Compound, Symmetry, System, Functional, Theoretical largest eigenvalue gap in the neighborhood of the Fermi level [eV], Theoretical E_gap (HOMO-LUMO) [eV], experiment
M'-yttrium tantalate, -, "scandium atom occupying a tantalum lattice site, 1-in-4 replacement", evGW0@r2SCAN, 3.877, 1.893, "YTaO4 (P2/c): optical gap = 5.1 eV (at an unstated temperature, from absorption and luminescence, on a powder)"
CuF3 (copper(III) fluoride), -, "neutral fluorine vacancy in a sheet, periodic cell with 32 atoms", r2SCAN+D3(BJ)-ATM, 0.602, 0.401, -
chalcopyrite ZnGeAs2, I-42d, "Te substituting for Zn, 1 in 8", HSE12s, 0.617, 0.617, "undoped ZnGeAs2 (chalcopyrite, I-42d): band gap = 1.15 eV (at Γ)"
Ga3Al5As3Sb5, Cm, "germanium atom occupying an arsenic lattice site (site 1 of 3), 1-in-9 replacement", HSE, 0.772, 0.000, -